First-principles data

Task: estimate the HSEsol result for cubic pyrochlore Ta₂Pb₂O₇.
Answer: calculated smallest direct gap 2.590 eV

Task: estimate the PBEsol result for trigonal GaAl₂P₃ (P3m1).
Answer: calculated smallest direct gap 1.950 eV

Q: What does HSE06@PBE give for cubic spinel In₂CdO₄ ((110) in-plane biaxial strain of -1%)?
A: The calculated smallest direct gap is 2.399 eV.

Task: estimate the PBE+D4 result for In4Se3S (P3m1) (+1% biaxial strain in the (0001) plane).
Answer: calculated smallest direct gap 0.228 eV

Q: What does HSE06 give for orthorhombic Sn₂CO₆ (C222)?
A: The calculated smallest direct gap is 3.328 eV.

Q: What does HSE06 give for trigonal Sc₂LuLaO₆ (P-3m1) (under biaxial strain of +1% in the (0001) plane, other dimensions fixed)?
A: The calculated smallest direct gap is 4.813 eV.

Task: estimate the HSE06@PBE result for monoclinic Na₂CO₃ (+3% [001] uniaxial strain, lateral dimensions fixed).
Answer: calculated smallest direct gap 5.790 eV

As measured, unstrained ZrBaO3 (cubic perovskite, Pm-3m) has a smallest direct gap of 4.89 eV (UV-visible transmittance).
Q: What does r²SCAN give for cubic ZrBaO₃ (+2.25% [001] uniaxial strain, lateral dimensions fixed)?
A: The calculated smallest direct gap is 3.868 eV.

Experiment gives Mg3As2 (cubic, Ia-3) a band gap of 2.6 eV.
Q: What does r²SCAN give for cubic Mg₃As₂ (Pn-3m)?
A: The calculated smallest direct gap is 1.367 eV.

Measurements on SnCsBrI2 (alloy, Pm-3m) find a band gap of 1.37 eV (film, optical absorption onset).
Task: estimate the GW (G0W0@LDA) result for SnCsBrI₂ perovskite (P4/mmm) ((001) in-plane biaxial strain of +1.5%).
Answer: calculated smallest direct gap 1.030 eV

Task: estimate the LDA result for Y2AlGaO6 (R3).
Answer: calculated smallest direct gap 4.854 eV

Q: What does HSE06@PBE give for orthorhombic Al₆PAs₃Sb₂ (Pmm2) (uniaxial strain ∥ [010]: -1.2%)?
A: The calculated smallest direct gap is 1.377 eV.

Q: What does PBE0@PBE give for vacancy-ordered double perovskite ZrCs₂I₆?
A: The calculated smallest direct gap is 3.686 eV.

Task: estimate the r²SCAN result for monoclinic In₆PAs₅ (Cm) ((100) in-plane biaxial strain of -1.5%).
Answer: calculated smallest direct gap 0.238 eV

Q: What does SCAN give for BiGaO3 (C2/m) (+1.6% uniaxial strain along [001])?
A: The calculated smallest direct gap is 2.105 eV.

As measured, SiO2 (P42/mnm) has an optical gap of 8.75 eV (single crystal, 290 K, optical absorption threshold).
Task: estimate the HSE06@PBE result for orthorhombic tridymite (SiO₂) (C222₁).
Answer: calculated smallest direct gap 7.356 eV

Task: estimate the GW (G0W0@PBE) result for trigonal Sc₃C₂Br (P-3m1) (in the Sc₃C₂Cl lattice).
Answer: calculated smallest direct gap 0.921 eV

Q: What does HSE06@PBE give for monoclinic NaHS (P2₁/m)?
A: The calculated smallest direct gap is 4.348 eV.

Q: What does HSEsol give for a freestanding sheet of MoS₂?
A: The calculated smallest direct gap is 2.243 eV.

Q: What does AM05 give for cubic CsPbBr3 (Pm-3m)?
A: The calculated smallest direct gap is 1.755 eV.

Task: estimate the PBE result for monoclinic InSc₇N₈ (C2/m) ((010) in-plane biaxial strain of -1%).
Answer: calculated smallest direct gap 0.424 eV

When Ti2SrBaO6 (alloy, Pm-3m) is measured, the smallest direct gap is 3.96 eV (film, optical transmittance).
Q: What does PBE give for monoclinic Ti₂SrBaO₆ (Pm)?
A: The calculated smallest direct gap is 2.604 eV.

Experiment gives BN (hexagonal (layered), P63/mmc) a smallest direct gap of 6.42 eV (film, 300 K, photocurrent excitation spectroscopy).
Task: estimate the GW (G0W0@PBEsol) result for h-BN ((0001) in-plane biaxial strain of +1.5%).
Answer: calculated smallest direct gap 4.962 eV

Q: What does rSCAN give for monoclinic ZnSn₂O₃ (C2/m)?
A: The calculated smallest direct gap is 1.978 eV.

Task: estimate the GW (G0W0@PBE) result for cubic TaAlBa₂O₆ (Fm-3m) (initialized in the R-3 phase).
Answer: calculated smallest direct gap 5.271 eV

Q: What does PBEsol give for monoclinic VCaAsO₆ (Cm) ((001) in-plane biaxial strain of -0.5%)?
A: The calculated smallest direct gap is 2.322 eV.

Q: What does GW (G0W0@PBE) give for orthorhombic AlSc₂N₃ (Immm)?
A: The calculated smallest direct gap is 2.753 eV.

Q: What does r²SCAN give for tetragonal BVO₄ (I-4)?
A: The calculated smallest direct gap is 3.268 eV.

In experiments on FeSi (P213), the smallest direct gap is 0.07 eV (cubic FeSi (B20), single crystal, 7 K, spectroscopic ellipsometry).
Task: estimate the SCAN result for B20 FeSi.
Answer: calculated smallest direct gap 0.433 eV

Experiment gives unstrained CdS (sphalerite, F-43m) a band gap of 2.42 eV (298 K).
Task: estimate the HSE06 result for zinc-blende CdS (F-43m) (-3% biaxial strain in the (001) plane).
Answer: calculated smallest direct gap 2.164 eV

Task: estimate the AM05 result for tetragonal ZnMgTe₂ (P-4m2).
Answer: calculated smallest direct gap 1.623 eV

Task: estimate the HSE06 result for tetragonal YOCl.
Answer: calculated smallest direct gap 6.531 eV